We ran optB86b-vdW+SOC on ordered Mo₀.₅W₀.₅Al₅ [P312] and found that its electronic DOS in a window of about ±0.4 eV centered on the Fermi energy is 0.192 states/eV per atom.
We ran r2SCAN+D3(BJ) on C₄H₄BI₃N₂ [P1̄] (remark: doubtful) and found that its average electron effective mass is 3.47 m_0.
We ran DFT-HSE06 on Mg₂Pt₄B [Cmmm] (at 3 GPa) and found that its cell volume per atom is 14.6 Å3/atom.
When Hf2MnRh [P4/mmm] is calculated with DFT (LDA), the E_f is -0.63 eV/atom.
When C₂H₇N₃O₂ [P1̄] (under biaxial strain of -1.2% in the (010) plane) is calculated with HSE06+D3, the longest C–X distance (X = first-shell neighbor) is 1.095 angstrom and the lattice strain perpendicular to the (010) planes is 1.161 %.
We ran OFR2 on AgCuHgGeSe₄ [Ama2] and found that its electronic DOS in a window of about ±0.4 eV centered on the Fermi energy is 0.415 states/eV per atom.
When TiO₂ (titanium dioxide) [P4₂/mnm] (in the NbO₂ lattice) is calculated with DFT-r2SCAN, the nearest-neighbor distance averaged over all atoms is 1.950 angstrom and the mean Ti-site bond distance (CN = 6) is 2.029 angstrom.
We ran HLE17 on SnS₂ (tin disulfide) [R3̄m] (+1.2% [11̄00] uniaxial strain) and found that its calculated smallest direct gap is 1.869 eV. In the lab, unstrained SnS2 (P-3m1) shows a smallest direct gap of 2.88 eV (optical measurement).